Simulation summary

Calculations on HfSn2 (Fddd) with HSE06 yield a calculated bandgap energy of 0.00 eV. Calculations on the (102) surface of RuPt (P4/mmm) with r2SCAN yield a γ_surf of 2.45 J/m^2. With r2SCAN, we obtain for the (011̄2) surface plane of Rh₂Zr₂N (P3̄m1, No. 164) an E_vac − EF of 3.45 eV. Calculations on Al₇Ti (Fm3̄m, No. 225) with r2SCAN yield a bulk modulus K of 102 GPa. With r²SCAN+rVV10, we obtain for tin telluride (Pnma, No. 62) a barrier height for layer gliding of 5.19 meV Å⁻² and an interlayer sliding barrier (at the harder gap if there are two) of 5.19 meV Å⁻². Calculations on a neutral missing O atom (v_O) in WCa₂TeO₈ (P2/c, No. 13) with r2SCAN yield a ΔM_tot per vacancy of 0.00 μ_B. Calculations on a Te-for-I substitution (Te_I) in CuLuI₄ (Pc, No. 7) with r²SCAN+rVV10, against HSE06's band edges (remark: relaxed again to a b axis 10% shorter than its try's) yield an EC − ED of 2.81 eV, an EA − EV of 1.38 eV, a deepest defect energy level (above the VBM or below the CBM, whichever is closer) of 1.38 eV, an acceptor-related emission peak energy of 1.57 eV and a defect capture barrier Eb (classical) of 1.90 eV. With r²SCAN+rVV10, we obtain for the (100) surface of TlInCl2 (Amm2) (remark: perhaps lowered by a distortion) a γ_surf of 0.24 J/m^2. Calculations on the (112̄) surface plane of SnLa₂CaO₆ (P2₁/c, No. 14) with r²SCAN+rVV10 yield a γ_surf of 1.30 J/m^2. Calculations on Ir₂SrSi₂ (P4/nmm, No. 129) with r2SCAN yield an E_form of -0.89 eV/atom. With r²SCAN+D4, we obtain for La2CBr2 (P-3m1) a signed distance to the hull of all other phases (positive above) of 150 meV per atom. In the lab, Nd2Ir2O7 (Fd-3m) shows a highest zone-centre phonon of 619.4 cm⁻¹ (cubic pyrochlore, single crystal, Raman scattering). With PBEsol, harmonic, we obtain for Nd2Ir2O7 (Fd-3m) a minimum PBEsol ω_opt at Γ (< 0 if imaginary) of 48 cm^-1, an ω_max(Γ) (PBEsol, no NAC) of 645 cm^-1, a PBEsol frequency of the softest cell-doubling mode (negative values denote imaginary modes) of 46 cm^-1, a PBEsol minimum phonon frequency ω_min (negative if imaginary, otherwise set to 0) of 0 cm^-1, an ω_max (PBEsol phonons) of 645 cm^-1 and an average phonon frequency (PBEsol) of 343 cm^-1.